| Formula | Space group | Method | Remark | Result | measured |
|---|---|---|---|---|---|
| InAlO₃ | #160 | DFT (PBEsol) | - | Hill-averaged shear modulus GH 88.61 GPa; Hill-averaged Young's modulus 231.2 GPa; elastic modulus C11 303.2 GPa; elastic modulus C12 156.5 GPa; elastic modulus C13 132.1 GPa | - |
| Ge3N4 | I-43d | r2SCAN meta-GGA | - | Hill-averaged shear modulus GH 112.0 GPa; Hill-averaged Young's modulus 284.5 GPa; elastic modulus C11 291.5 GPa; elastic modulus C12 163.9 GPa; elastic modulus C44 163.2 GPa | Ge3N4 (γ, spinel, Fd-3m): shear modulus 141 GPa (nanoindentation) |
| SiC | #156 | DFT (PBEsol) | - | Hill-averaged shear modulus GH 168.0 GPa; Hill-averaged Young's modulus 397.9 GPa; elastic modulus C11 487.8 GPa; elastic modulus C12 100.2 GPa; elastic modulus C13 44.80 GPa | SiC (hexagonal, P63mc): Young's modulus 480 GPa (293 K); SiC (α, P63mc): shear modulus 191 GPa (polycrystal, dynamic resonance) |
| ordered AgTa₀.₅Nb₀.₅O₃ | #146 | SevenNet-0 (machine-learned potential) | - | Hill-averaged shear modulus GH 19.16 GPa; Hill-averaged Young's modulus 54.66 GPa; elastic modulus C11 176.3 GPa; elastic modulus C12 112.6 GPa; elastic modulus C13 90.99 GPa; elastic modulus C33 174.7 GPa | - |
| ordered AlTe₀.₂₅Se₀.₅S₀.₂₅ | #156 | PET-OMat-S+D3(BJ) (machine-learned potential) | - | Hill-averaged shear modulus GH 17.77 GPa; Hill-averaged Young's modulus 44.32 GPa; elastic modulus C11 87.77 GPa; elastic modulus C12 20.91 GPa; elastic modulus C13 10.36 GPa; elastic modulus C33 34.34 GPa | - |
| GeS | #160 | DFT (PBE) | - | Hill-averaged shear modulus GH 25.98 GPa; Hill-averaged Young's modulus 63.09 GPa; elastic modulus C11 101.8 GPa; elastic modulus C12 28.90 GPa; elastic modulus C13 23.25 GPa | - |
| ordered CdSe₀.₅Te₀.₅ | #115 | PET-OMat-S (machine-learned potential) | - | Hill-averaged shear modulus GH 14.18 GPa; Hill-averaged Young's modulus 38.00 GPa; energy relative to the P3m1 phase -4.15 meV per atom | - |
| GaAlNP | P3m1 | PET-OMat-S (machine-learned potential) | - | Hill-averaged shear modulus GH 60.14 GPa; Hill-averaged Young's modulus 152.8 GPa; elastic modulus C11 190.6 GPa; elastic modulus C12 65.75 GPa; elastic modulus C13 64.60 GPa; elastic modulus C33 229.5 GPa | - |
| Ru₂CuNi | #47 | PET-OMat-S (machine-learned potential) | - | Hill-averaged shear modulus GH 79.98 GPa; Hill-averaged Young's modulus 214.7 GPa; νH 0.342; isotropic aggregate VP 5.593 km/s; vt (polycrystal) 2.741 km/s; θD from elastic constants 393.4 K | - |
| ordered Cd₀.₂₅Zn₀.₇₅Te | #215 | SevenNet-l3i5 (machine-learned potential) | - | Hill-averaged shear modulus GH 17.28 GPa; Hill-averaged Young's modulus 45.56 GPa; elastic modulus C11 54.95 GPa; elastic modulus C12 35.26 GPa; elastic modulus C44 25.17 GPa; νH 0.319 | - |
| WN | #186 | MACE-MPA-0 (machine-learned potential) | - | Hill-averaged shear modulus GH 81.98 GPa; Hill-averaged Young's modulus 219.1 GPa; relative energy E_rel vs. the WC-type polymorph 94.67 meV per atom | WN (phase not stated): Young's modulus 390 GPa (single crystal) |
| Sr₂PbTiO₆ | #99 | SevenNet-l3i5 (machine-learned potential) | - | Hill-averaged shear modulus GH 29.37 GPa; Hill-averaged Young's modulus 75.29 GPa; energy relative to the P4/mmm phase -24.35 meV per atom; νH 0.282; isotropic aggregate VP 4.082 km/s; vt (polycrystal) 2.250 km/s | - |
| GaInSb2 | P3m1 | r2SCAN meta-GGA | doubtful | Hill-averaged shear modulus GH 18.13 GPa; Hill-averaged Young's modulus 48.19 GPa; elastic modulus C11 68.07 GPa; elastic modulus C12 45.98 GPa; elastic modulus C13 23.21 GPa; elastic modulus C33 102.3 GPa | - |
| Pd₃Ag₃Sn₂ | #25 | PET-MAD-S 1.6 (machine-learned potential) | - | Hill-averaged shear modulus GH 27.00 GPa; Hill-averaged Young's modulus 74.71 GPa; νH 0.384; isotropic aggregate VP 3.681 km/s; vt (polycrystal) 1.599 km/s; θD from elastic constants 207.9 K | - |
| AlN | #194 | PBE+D3(BJ) | - | Hill-averaged shear modulus GH 196.4 GPa; Hill-averaged Young's modulus 466.3 GPa; energy relative to zinc blende 235.5 meV per atom; νH 0.187; isotropic aggregate VP 11.21 km/s | AlN (P63mc): shear modulus 130 GPa (polycrystal, ultrasonic), Poisson's ratio 0.24 (ceramic, 298 K, hot-pressed), longitudinal speed of sound 10.72 km/s (typical polycrystalline ceramic, density 3.23 g/cm3); AlN (phase not stated): Young's modulus 310 GPa (ceramic, liquid-phase sintered) |
| ordered Ge₀.₂₅Si₀.₇₅ | #115 | SevenNet-l3i5 (machine-learned potential) | - | Hill-averaged shear modulus GH 44.20 GPa; Hill-averaged Young's modulus 113.1 GPa; elastic modulus C11 150.0 GPa; elastic modulus C12 45.64 GPa; elastic modulus C13 61.81 GPa; elastic modulus C33 131.8 GPa | - |